Task: estimate the DFT-r2SCAN result for LuS2 [P21/c] (on the lattice of GdS2).
Answer: calculated band-gap energy 0.81 eV

Task: estimate the DFT-r2SCAN result for γ-ZrH [P42/mmc] ((001) plane strained biaxially by +0.8%).
Answer: strain energy per atom 0.833 meV per atom and mean in-plane stress (negative in compression) 1.423 GPa

Q: What does DFT-r2SCAN give for orthorhombic FeAg3F7 [Cmmm] (+3.6% [100]/[001] shear strain)?
A: The R(589 nm) is 9.971 %, the RI at 589 nm is 1.368, the imaginary refractive index (589 nm) is 0.686, the RI at 193 nm is 1.639 and the imaginary refractive index (193 nm) is 0.474.

Q: What does DFT-r2SCAN give for orthorhombic Sr2BiPO6 [Cmc21]?
A: The volume is 15.9 A^3/atom.

Task: estimate the WC result for hexagonal InB2 [P6/mmm].
Answer: formation energy 0.52 eV atom⁻¹

Q: What does DFT-PBEsol give for orthorhombic Hf2NbFe4Ge4 [Immm]?
A: The density of electronic states g(E) within roughly 0.4 eV on either side of the Fermi level is 0.895 states/eV per atom, the electron spin polarization in an energy window around E_F is -27.08 % and the highest spin moment of any atom is 1.173 μ_B.

Task: estimate the rev-vdW-DF2 result for orthorhombic TiNb2MoS8 [Imm2].
Answer: volume 18.8 A^3/atom

Experimentally, MnCoSi (Pnma) has an ordered moment of 2.6 μB (for Mn, 4.2 K, neutron diffraction).
Q: What does TM give for orthorhombic MnCoSi [Pnma]?
A: The density of electronic states g(E) within roughly 0.4 eV on either side of the Fermi level is 0.481 states/eV per atom, the electron spin polarization in an energy window around E_F is -29.87 % and the highest spin moment of any atom is 3.108 μ_B.

Q: What does WC give for cubic Ag3P [Pm-3m]?
A: The formation energy is 0.30 eV atom⁻¹.

Task: estimate the DFT-PBEsol result for KOsBr6 [R-3m] (at 1 GPa).
Answer: net magnetic moment μ 0.36 Bohr magnetons per atom

Q: What does DFT-r2SCAN give for orthorhombic Hf3Zr2MnGaSb2 [Amm2] (ferromagnetic (100) planes stacked antiferromagnetically)?
A: The volume is 21.4 A^3/atom.

Task: estimate the DFT-PBEsol result for Rh6NiPt [Cmmm].
Answer: volume 13.4 A^3/atom

Task: estimate the DFT-HSE06 result for hexagonal YNi2Ga [P63/mmc] (remark: doubtful: it includes the strain energy of another functional's geometry).
Answer: formation energy -0.61 eV atom⁻¹

Measurements on unstrained USb2 (P4/nmm) find an ordered moment of 1.88 μB (for U).
Q: What does DFT-PBEsol give for tetragonal USb2 [P4/nmm] (uniaxially strained by +0.5% along [110])?
A: The density of electronic states g(E) within roughly 0.4 eV on either side of the Fermi level is 2.171 states/eV per atom, the highest spin moment of any atom is 1.773 μ_B, the strain energy per atom is 0.350 meV per atom and the uniaxial tensile stress (negative in compression) is 0.834 GPa.

Q: What does MACE-MPA-0 (machine-learned potential) give for cubic LiNbRhAl [F-43m]?
A: The longitudinal sound velocity v_l (polycrystalline) is 6.631 km/s, the polycrystalline shear wave velocity is 3.775 km/s and the Debye temperature derived from elastic moduli is 512.4 K.

Task: estimate the SevenNet-l3i5 (machine-learned potential) result for tetragonal Mn4N3 [I4/mmm].
Answer: C44 41.78 GPa, isotropic Poisson ratio (VRH) 0.336, longitudinal sound velocity v_l (polycrystalline) 5.761 km/s, polycrystalline shear wave velocity 2.861 km/s and Debye temperature derived from elastic moduli 450.5 K

Q: What does PET-OMat-S (machine-learned potential) give for orthorhombic Pd3CoPtNi7 [Pmm2]?
A: The minimum optical phonon frequency ω_min at the Γ point (imaginary modes negative) is 81.32 cm⁻¹.

Task: estimate the DFT (LDA) result for tetragonal VMnFeMg [P4/nmm] (remark: doubtful).
Answer: net magnetic moment μ 0.72 Bohr magnetons per atom

Q: What does PET-OMat-S (machine-learned potential) give for tetragonal Ti2Mn2VFeAl2 [P-4m2]?
A: The C44 is 95.20 GPa, the isotropic Poisson ratio (VRH) is 0.272, the longitudinal sound velocity v_l (polycrystalline) is 6.197 km/s, the polycrystalline shear wave velocity is 3.468 km/s and the Debye temperature derived from elastic moduli is 481.6 K.

Task: estimate the DFT-PBEsol result for TiW2NiSi4 [Pm] (+2.4% uniaxial strain along [010], other dimensions held).
Answer: density of electronic states g(E) within roughly 0.2 eV on either side of the Fermi level 0.704 states/eV per atom, strain energy per atom 6.316 meV per atom and uniaxial tensile stress (negative in compression) 6.000 GPa

Q: What does DFT-PBEsol give for orthorhombic Fe2Co3PtNi2 [Pmm2]?
A: The minimum optical phonon frequency ω_min at the Γ point (imaginary modes negative) is 127.6 cm⁻¹.

Q: What does DFT-r2SCAN give for orthorhombic CoPtPd2 [Pmmm]?
A: The net magnetic moment μ is 0.77 Bohr magnetons per atom.

Q: What does DFT-PBEsol give for CaSc2Pt3 [P4/mmm]?
A: The incompressibility is 112 GPa.

Q: What does DFT-HSE06 give for tetragonal La2CdZnP2O2 [P-4m2]?
A: The volume is 19.1 A^3/atom.

Q: What does DFT-PBEsol give for wurtzite HgTe [P63mc] (on the lattice of CdTe)?
A: The mean distance to the closest neighbouring atom is 2.811 Å and the average nearest-neighbor distance at the 4-coordinate Hg site is 2.812 Å.

Q: What does DFT-r2SCAN give for CeFeGe2 [Cmcm] (on the lattice of CeFeSi2)?
A: The density of electronic states g(E) within roughly 0.2 eV on either side of the Fermi level is 1.050 states/eV per atom.

Task: estimate the DFT-PBEsol result for monoclinic Nb4Ru5Cu [C2/m].
Answer: calculated band-gap energy 0.00 eV

Task: estimate the PET-OMat-S (machine-learned potential) result for orthorhombic SnZrO3 [Amm2] ((010) plane strained biaxially by +0.5%).
Answer: strain energy per atom 0.437 meV per atom and mean in-plane stress (negative in compression) 0.922 GPa

Task: estimate the DFT-PBEsol result for cubic CaInF6 [Fm-3m].
Answer: isotropic Poisson ratio (VRH) 0.389

Task: estimate the DFT-r2SCAN result for rhombohedral LaCdPTe [R-3m].
Answer: volume 31.1 A^3/atom

Task: estimate the MACE-MPA-0 (machine-learned potential) result for KRbU2O6 [Fm-3m] (+3% uniaxial strain along [111]).
Answer: strain energy per atom 5.922 meV per atom and uniaxial tensile stress (negative in compression) 3.888 GPa

Experiment gives LaVO3 (phase not stated) an ordered moment of 1.31 μB (for V, 4.2 K).
Q: What does DFT-PBEsol give for orthorhombic LaVO3 [Imma]?
A: The density of electronic states g(E) within roughly 0.2 eV on either side of the Fermi level is 0.557 states/eV per atom, the electron spin polarization in an energy window around E_F is 92.64 % and the highest spin moment of any atom is 1.712 μ_B.